ordered GeS<sub>0.25</sub>Se<sub>0.75</sub> (Pmmm) / DFT-PBEsol / density: 5.558 g/cm³ / mean distance to the nearest neighbour: 2.734 Å / lattice constant a: 3.893 Å / lattice constant b: 5.510 Å / lattice constant c: 7.793 Å / mean distance from the Ge site to its 6 nearest neighbours: 2.755 Å
LuYPAsO<sub>8</sub> (I-4m2) / DFT (r2SCAN) / density: 5.611 g/cm³ / mean distance to the nearest neighbour: 1.724 Å / lattice constant a: 6.932 Å / lattice constant c: 6.131 Å / mean distance from the P site to its 4 nearest neighbours: 1.545 Å
Sr2LuFeO6 (Fm-3m) / hybrid DFT (HSE06) (remark: not the ground state) / density: 6.622 g/cm³ / mean distance to the nearest neighbour: 2.062 Å / lattice constant a: 7.956 Å / mean distance from the Lu site to its 6 nearest neighbours: 2.143 Å
BaAs<sub>2</sub>O<sub>4</sub> (R-3m) / HSE06+D3 / density: 4.905 g/cm³ / mean distance to the nearest neighbour: 1.972 Å / lattice constant a: 3.742 Å / lattice constant c: 29.41 Å / mean distance from the As site to its first shell of neighbours: 1.725 Å
Na<sub>2</sub>RbP (R-3m) / hybrid DFT (HSE06) / density: 2.271 g/cm³ / mean distance to the nearest neighbour: 3.034 Å / lattice constant a: 4.905 Å / mean distance from the P site to its 6 nearest neighbours: 2.895 Å
beta-ZrSi (Cmcm) / DFT (r2SCAN) / density: 5.623 g/cm³ / mean distance to the nearest neighbour: 2.591 Å / lattice constant a: 3.768 Å / lattice constant b: 9.946 Å / lattice constant c: 3.761 Å / mean distance from the Zr site to its 7 nearest neighbours: 2.793 Å; vs measured: a = 3.752, b = 9.9, c = 3.749 Å (powder, Debye-Scherrer X-ray diffraction, on the paper's own axes); ZrSi (phase not stated): density 5.56 g/cm³ (X-ray)
PN<sub>2</sub>F<sub>5</sub> (P1), at 3 GPa / rVV10 / density: 2.442 g/cm³ / mean distance to the nearest neighbour: 1.458 Å / shortest distance from F to its first shell of neighbours: 1.560 Å / longest distance from F to its first shell of neighbours: 1.606 Å
SrS3 (Aea2) / hybrid DFT (HSE06) / density: 2.998 g/cm³ / mean distance to the nearest neighbour: 2.296 Å / lattice constant b: 8.072 Å / lattice constant c: 7.211 Å / mean distance from the Sr site to its 9 nearest neighbours: 3.186 Å
Zn<sub>3</sub>Ir<sub>2</sub> (P-3m1) / DFT (r2SCAN) / density: 12.37 g/cm³ / mean distance to the nearest neighbour: 2.505 Å / lattice constant a: 4.216 Å / lattice constant c: 5.066 Å / mean distance from the Zn site to its first shell of neighbours: 2.736 Å
HfAg<sub>2</sub>Sr<sub>2</sub>Se<sub>5</sub> (C2/m) / DFT-PBEsol / density: 6.602 g/cm³ / mean distance to the nearest neighbour: 2.718 Å / lattice constant a: 13.15 Å / lattice constant b: 4.005 Å / lattice constant c: 10.54 Å / β of the conventional cell: 119.0 °
ordered Mg<sub>0.5</sub>Zn<sub>0.5</sub>PbBr<sub>4</sub> (C2/m) / r²SCAN+D3(BJ) / density: 5.171 g/cm³ / mean distance to the nearest neighbour: 2.725 Å / lattice constant a: 12.55 Å / lattice constant b: 7.984 Å / lattice constant c: 9.442 Å / β of the conventional cell: 129.1 °
Ni2CuAl3 (Cmmm) / DFT (r2SCAN) / density: 6.000 g/cm³ / mean distance to the nearest neighbour: 2.481 Å / lattice constant a: 4.070 Å / lattice constant b: 12.22 Å / lattice constant c: 2.914 Å / mean distance from the Ni site to its 14 nearest neighbours: 2.665 Å